Ga₆AsP₅ [C222, No. 21], +1.6% uniaxial deformation along [010] by GFN1-xTB (tight binding) => strain energy per atom 1.275 meV/atom, uniaxial stress (tension positive) 1.146 GPa
BeCd₅Se₆ [P3m1, No. 156] by DFT (r2SCAN) => formation enthalpy -0.71 eV/atom
Ta₂NbB₆ [R-3m, No. 166] by PET-OMat-S (machine-learned potential) => volume per atom 9.3 Å³/atom
Pd₅PbSb [P4/mmm, No. 123] by HSEsol => DOS within ~0.2 eV of EF 0.289 states/eV per atom
1T-titanium disulfide by rev-vdW-DF2 => DOS within ~0.2 eV of EF 0.180 states/eV per atom, mean Fermi velocity ⟨vF⟩ 2.914 10⁵ m/s, shear modulus (VRH average) 31.40 GPa, Hill-averaged Young's modulus 75.30 GPa, energy difference ΔE with respect to the C2/m phase -196.9 meV/atom, isotropic Poisson ratio (VRH) 0.199
Na₂UO₃ [C2/m, No. 12] by DFT (r2SCAN) (remark: doubtful) => incompressibility 71 GPa
ordered Mg₀.₄Zn₀.₆S [Imm2, No. 44], +1% uniaxial deformation along [010] by hybrid DFT (HSE06) => theoretical Eg 3.65 eV
ZrRuFeSi [F-43m, No. 216] by DFT (r2SCAN) => volume per atom 13.9 Å³/atom
Cs2PbCrCl6 [Fm-3m], spins ferromagnetic by DFT-PBEsol => incompressibility 32 GPa
MgCdCu₄P₄ [C2/m, No. 12] by DFT (r2SCAN) => formation enthalpy -0.13 eV/atom
Pb4P5N3 [R3] by PET-OMat-S (machine-learned potential) => incompressibility 24 GPa
FeAg₂ZnO₄ [P2/m, No. 10], parallel (FM) spin order by DFT (r2SCAN) => theoretical Eg 0.00 eV
KCuC₂ [P4/mmm, No. 123] by hybrid DFT (HSE06) => mass density 2.265 g/cm3, average distance from each atom to its closest neighbor 1.866 Å, a-axis length 4.328 Å, c-axis lattice parameter 4.956 Å, K-site bond length averaged over the 8 nearest neighbours 3.123 Å
NbCo₄Pt [F-43m, No. 216], (001) in-plane biaxial strain of -1.5% by DFT-PBEsol => strain energy per atom 6.824 meV/atom, average in-plane normal stress (+ tensile, − compressive) -6.247 GPa
SnZn₃ [Pm-3m, No. 221] by WC => DOS within ~0.2 eV of EF 0.377 states/eV per atom
V₃Nb₃Ge₂Si [P-62m, No. 189], magnetic moments reversed on every other (0001) plane by DFT-PBEsol => volume per atom 14.8 Å³/atom
Fe₅Hg [Cmmm, No. 65] by hybrid DFT (HSE06) => formation enthalpy 0.12 eV/atom
In₃Bi₃Te₅Se [Cm, No. 8] by DFT (r2SCAN) => shear modulus (VRH average) 10.77 GPa, Hill-averaged Young's modulus 27.57 GPa, isotropic Poisson ratio (VRH) 0.280, longitudinal wave speed cL in a polycrystal 2.286 km/s, transverse sound velocity vt of the polycrystalline aggregate 1.264 km/s
barium zirconate [Pm-3m, No. 221], fixed BaNpO₃ cell by PBEsol+U => isotropic Poisson ratio (VRH) 0.165, longitudinal wave speed cL in a polycrystal 5.432 km/s, transverse sound velocity vt of the polycrystalline aggregate 3.440 km/s, Debye temperature from elastic constants 436.9 K [measured: unstrained BaZrO3 (Pm-3m): Poisson's ratio 0.237 (polycrystal, 96% dense, 298 K), Debye temperature 544 K (from elastic constants, ultrasonic pulse echo)]
InGa₃N₃Sb [Cm, No. 8] by hybrid DFT (HSE06) => DOS within ~0.2 eV of EF 0.353 states/eV per atom
Sn [Pm-3m] by DFT (r2SCAN) => volume per atom 28.6 Å³/atom [measured: Sn (I41/amd): volume 27.05 Å³/atom (diffraction)]
Li2ZnTi3O8 [P213] by DFT (r2SCAN) => frequency of the lowest Γ-point optical mode (negative values denote imaginary frequencies) 96.35 1/cm, ⟨ε∞⟩ 4.590, orientationally averaged refractive index in the long-wavelength limit 2.143, Δn (ne − no) 0.000
Rb2TlBr3 [Immm] by DFT (r2SCAN) => volume per atom 40.0 Å³/atom
Hf₂NbTe₆ [P-31m, No. 162], P-31m ordering, 33% unlike pairs by HSE06+D3(BJ) (remark: doubtful: it includes the strain energy of another functional's geometry) => energy difference ΔE with respect to the P-31m arrangement having 67% dissimilar-atom pairs -7.009 meV/atom
PuSbTe [P4/nmm] by hybrid DFT (HSE06) => DOS within ~0.2 eV of EF 0.120 states/eV per atom, spin polarization P close to the Fermi level -27.96 %, maximum site-projected spin moment 5.010 μB
B₂NP [Pmn2₁, No. 31] by hybrid DFT (HSE06) (remark: doubtful) => conduction-band effective mass 0.65 m_e
SrAg₆F₈ [R-3, No. 148] by DFT (r2SCAN) => theoretical minimum direct energy gap 1.220 eV
Na₃PuO₄ [Fmmm, No. 69], (001) in-plane biaxial strain of +3.6% by SOGGA => magnetization M 0.38 μ_B/atom
Ti2ZrMoSe8 [P2/m] by r2SCAN+rVV10 (remark: doubtful) => incompressibility 36 GPa
antiperovskite Ca₃SnO [Pm-3m, No. 221], +0.75% uniaxial deformation along [111] by DFT-PBEsol => volume per atom 21.9 Å³/atom [measured: unstrained Ca3SnO (Pm-3m): volume 22.59 Å³/atom (diffraction)]
SrAg₂GeS₂Se₂ [P1, No. 1] by DFT (r2SCAN) => theoretical Eg 0.60 eV
CsHgAlP₂ [C2/m, No. 12] by DFT (LDA) (remark: doubtful: it includes the strain energy of another functional's geometry) => formation enthalpy -0.30 eV/atom